Calculated properties

According to DFT (LDA), Fe3Co [Cmmm] (+1.5% uniaxial strain along [001]) has a magnetic moment per atom of 2.00 μB/atom. In experiments on unstrained Fe3Co (phase not stated), the saturation moment per atom is 2.5 μB (approximate peak value of Fe-Co alloys near this composition). At the SCAN level, hexagonal MoZrS$_{4}$ [P-6m2] (remark: doubtful) shows a near-Fermi-level density of states (DOS, window half-width ≈ 0.2 eV) of 0.140 states/eV per atom. At the DFT (PBEsol) level, tetragonal tin dioxide [I-42d] (remark: without LO-TO splitting) shows a highest optical phonon frequency at Γ of 787 cm^-1. In the lab, SnO2 (rutile, P42/mnm) shows a highest zone-centre phonon of 779.5 cm⁻¹ (powder, 80 K, Raman spectroscopy). According to PBE+D3(BJ), trigonal TeSe [P3$_{2}$21] ((0001) in-plane biaxial strain of +0.8%) has a V/N of 28.2 Å³/atom. According to DFT (r2SCAN), orthorhombic TaTi [Cmmm] ((010) in-plane biaxial strain of -1%) has a density of states at the Fermi energy of 1.693 states/eV per atom, a Fermi-surface average of v$_{F}$ of 3.607 10⁵ m/s, an E(ε) − E(0) of 2.116 meV per atom and an avg. in-plane stress (+ = tension) of -2.008 GPa. According to PET-MAD-S 1.6 (machine-learned potential), trigonal GeSi$_{5}$ [P3m1] (at 2 GPa) (remark: without LO-TO splitting) has a highest optical phonon frequency at Γ of 515 cm^-1. According to RPBE, lonsdaleite (carbon) [P6$_{3}$/mmc] ((0001) in-plane biaxial strain of +1.6%) has a V/N of 6.0 Å³/atom. In experiments on unstrained C (P63/mmc), the volume is 5.66 Å³/atom (diffraction). According to GFN1-xTB (tight binding), 14H-silicon carbide has an electron effective mass m* of 0.64 mₑ. As measured, SiC (alpha, wurtzite, P63mc) has an electron mass of 0.6 m_e (300 K). At the DFT (r2SCAN) level, B1 lead sulfide (at 1 GPa) shows a calculated minimum direct energy gap of 0.641 eV. As measured, PbS (rocksalt, Fm-3m) at ambient pressure has a smallest direct gap of 0.41 eV (300 K). According to r²SCAN+D3(BJ), an atomically thin sheet of ordered Mg$_{0.5}$Zn$_{0.5}$Cl$_{2}$ has a calculated band gap of 5.42 eV. At the DFT (r2SCAN) level, rhombohedral ordered Zr$_{0.5}$Ti$_{0.5}$N [R-3m] (-3.6% biaxial (0001) strain at constant perpendicular cell length) shows a calculated band gap of 0.00 eV. According to MACE-MPA-0 (machine-learned potential), rhombohedral Al$_{3}$ScO$_{6}$ [R3] has an arithmetic mean of the Voigt and Reuss shear moduli of 100.7 GPa, a Young's modulus (Voigt–Reuss–Hill average) of 249.4 GPa, a C$_{11}$ of 388.6 GPa, a C$_{12}$ of 151.4 GPa, a C$_{13}$ of 51.47 GPa and a C$_{33}$ of 231.1 GPa.